First-principles data

CsCl-type CdSc, (110) surface, 12.3 Å thick film by DFT (PBEsol) -> workfunction 3.9 eV
GeSb$_{2}$Te$_{4}$ [R3m, #160], atomically thin sheet, 1 monolayer by DFT (PBEsol) (remark: doubtful) -> E$_{vac}$ − E$_{CBM}$ 4.9 eV
TiZr$_{2}$HfSi$_{8}$ [Cm, #8], neutral silicon vacancy ($\mathrm{V_{Si}}$) (site 7 of 8), 36-atom host supercell, chemical potentials taken from the elemental phases by DFT (PBEsol) -> energy of formation 1.7 eV
PtGe$_{2}$, (010) slab, with a thickness of about 12 Å by DFT (PBE) -> workfunction 4.6 eV
CuAuCs$_{2}$O$_{2}$ [C2/m, #12], (010) surface, 8.7 Å thick film by r2SCAN meta-GGA -> E$_{vac}$ − E$_{CBM}$ 1.4 eV
CdPtHf$_{4}$, (100) slab, thickness ≈ 12 Å, indexed as {001} in the underlying tetragonal cell by r2SCAN meta-GGA -> calculated band gap 0.0 eV
Sc$_{4}$YN$_{5}$ [C2/m, #12] by DFT (PBEsol) -> mean interatomic distance between scandium and its 6 nearest neighbouring atoms 2.263 Å
cubic perovskite MgKH$_{3}$, substitutional barium on the potassium site ($\mathrm{Ba_{K}}$), substitution level 1/8 by PBE+D3 (remark: doubtful) -> total spin magnetic moment of the cell 0.000 μ_B, highest spin moment of any atom 0.000 μ_B
GaYSc$_{3}$N$_{5}$ [Cmcm, #63] by DFT (PBEsol) -> crystallographic density D$_{x}$ 5.216 g/cm^3, mean nearest-neighbor separation 2.178 Å, a-axis lattice constant 4.553 Å, b 22.40 Å, c-axis length 4.539 Å, mean interatomic distance between gallium and its 6 nearest neighbouring atoms 2.246 Å
cubic MnKF$_{3}$, substitutional aluminum on the manganese site ($\mathrm{Al_{Mn}}$), substitution level 1/8 by DFT (PBEsol) (remark: doubtful: the moment doesn't fit the electron count, so bands are partly filled on this k-mesh) -> total spin magnetic moment of the cell 4.52 μ_B, highest spin moment of any atom 4.469 μ_B
NiFe$_{2}$ [Cmme, #67] by DFT (PBEsol) -> D(E) averaged from about 0.2 eV below to about 0.2 eV above E$_{F}$ 1.048 states/eV per atom, DOS spin polarization near E$_{F}$ -6.55 %, highest spin moment of any atom 2.460 μ_B
Li$_{5}$NCl$_{2}$ [R$\bar{3}$m, #166], substitutional silicon on the nitrogen site ($\mathrm{Si_{N}}$), substitution level 1/4 by r2SCAN meta-GGA (remark: doubtful) -> substitutional energy 3.7 eV
Mo2Se3Te [P3m1], neutral Te interstitial, 24-atom cell, from the pure elements by PBE+D3(BJ) (remark: doubtful: the cells may differ in a second way, such as a distortion that only some of them made, so their differences needn't come from the stated change) -> energy of formation 4.5 eV
HfZr3S8 [P1] by DFT (PBE) -> CBM effective mass 0.73 m_0
Hg$_{3}$Ca$_{3}$AsP$_{2}$ [P$\bar{6}$, #174] by DFT (PBEsol) -> D(E) averaged from about 0.4 eV below to about 0.4 eV above E$_{F}$ 0.383 states/eV per atom
shcherbinaite (V$_{2}$O$_{5}$) by HSE06 hybrid DFT -> calculated direct band gap 3.576 eV; vs experiment: smallest direct gap 2.3 eV (powder, diffuse reflectance)
Cu, (110) surface, 8.9 Å thick film by r2SCAN meta-GGA -> workfunction 4.4 eV; vs experiment: work function 4.7 eV (fcc, (110) face)
CeSrO$_{3}$ [P3m1, #156] by DFT (PBEsol) -> a-axis lattice constant 3.819 Å, c-axis length 5.952 Å, crystallographic density D$_{x}$ 6.089 g/cm^3, mean nearest-neighbor separation 2.282 Å, shortest nearest-neighbor distance 2.129 Å; vs experiment: CeSrO3 (orthorhombic perovskite, Pnma): density 5.81 g/cm³ (298 K, theoretical density from lattice parameters, X-ray diffraction)
Ru$_{2}$ThGe$_{2}$ [I4/mmm, #139], neutral antisite ruthenium on the thorium sublattice ($\mathrm{Ru_{Th}}$), 25-site supercell by rVV10 -> D(E) averaged from about 0.4 eV below to about 0.4 eV above E$_{F}$ 0.522 states/eV per atom
SnAuLa [P6$_{3}$mc, #186], substitutional lithium on the gold site ($\mathrm{Li_{Au}}$), +1.2% equibiaxial strain parallel to (0001), Li doping level 8.33% by DFT (PBEsol) -> a-axis lattice constant 4.810 Å, c-axis length 7.632 Å, average nearest-neighbor distance at the 7-coordinate dopant site 3.042 Å, change in cell volume per atom -0.015 %
CoRh [P$\bar{6}$m2, #187], (11$\bar{2}$0) surface, 7.9 Å thick film by DFT-LDA -> workfunction 4.8 eV
Al3Ni2 [R-3m] by DFT (PBEsol) -> E$_{form}$ -0.4 eV per atom; vs experiment: Al3Ni2 (P-3m1): formation enthalpy -67.5 kcal/mol (298 K)
HfTe$_{3}$ [P2$_{1}$/m, #11], atomically thin sheet, 1 monolayer by PBE+D3(BJ) -> workfunction 4.6 eV
Nb$_{4}$CN$_{3}$ [Cm, #8] by DFT (PBE) -> a-axis lattice constant 7.721 Å, b 2.986 Å, c-axis length 7.724 Å
Ga$_{3}$Te$_{2}$Se, neutral gallium vacancy ($\mathrm{V_{Ga}}$) (site 6 of 6) in a sheet, 36-site supercell by DFT (PBEsol) -> calculated largest E$_{g}$ near the Fermi energy 0.619 eV, calculated gap between the highest occupied and lowest unoccupied levels 0.056 eV
MnI2 [P-3m1] by rev-vdW-DF2 (remark: not the ground state) -> a-axis lattice constant 4.101 Å, c-axis length 6.775 Å, crystallographic density D$_{x}$ 5.196 g/cm^3, mean nearest-neighbor separation 2.890 Å, average interlayer distance d 6.775 Å; vs experiment: a = 4.16 Å, density 5.01 g/cm³ (CdI2 type, from X-ray lattice parameters, X-ray diffraction)
Mo4SSeTe6 [P3m1], neutral Mo vacancy (site 2 of 4), 36-atom cell, from the pure elements by DFT-LDA (remark: doubtful: it includes the strain energy of another functional's geometry) -> energy of formation 3.2 eV
NbC, (110) slab, thickness ≈ 13 Å, Ti substituted for the outermost Nb by DFT (PBEsol) -> D(E) averaged from about 0.2 eV below to about 0.2 eV above E$_{F}$ 0.396 states/eV per atom
Ga$_{4}$TeSe$_{2}$S [P3m1, #156], substitutional lead on the gallium site ($\mathrm{Pb_{Ga}}$) (site 1 of 4), substitution level 1/16 by PBE+D3(BJ) -> a-axis lattice constant 3.856 Å, c-axis length 15.99 Å, average nearest-neighbor distance at the 4-coordinate dopant site 2.759 Å, change in cell volume per atom 2.564 %
GaIn$_{3}$As$_{4}$ [R3m, #160], substitutional tellurium on the arsenic site ($\mathrm{Te_{As}}$) (site 4 of 4), substitution level 1/16 by r2SCAN meta-GGA (remark: doubtful) -> substitutional energy 0.6 eV
RuVO4 [Cmmm], (010) surface, 9.9 Å film by PET-MAD-S 1.6 (machine-learned potential) -> surface energy σ 0.9 J m-2
Zn$_{2}$ScTe$_{3}$H [P$\bar{6}$m2, #187], (11$\bar{2}$0) surface, 7.8 Å thick film by SevenNet-l3i5 (machine-learned potential) -> surface energy σ -0.2 J m-2